Ag6SiSO8 (I41/amd): theory against experiment

Lattice constant c
- calculated, r2SCAN: 18.06 Å
- lab: 17.66 Å (diffraction)

Lattice constant a
- calculated, r2SCAN: 6.926 Å
- lab: 7.06 Å (diffraction)

Volume
- calculated, r²SCAN+rVV10: 13.3 Å³/atom
- calculated, r2SCAN: 13.56 Å³/atom
- calculated, r²SCANh: 13.58 Å³/atom
- calculated, MACE-MPA-0 (machine-learned potential): 14.29 Å³/atom
- calculated, PBEsol: 13.23 Å³/atom
- lab: 13.75 Å³/atom (diffraction)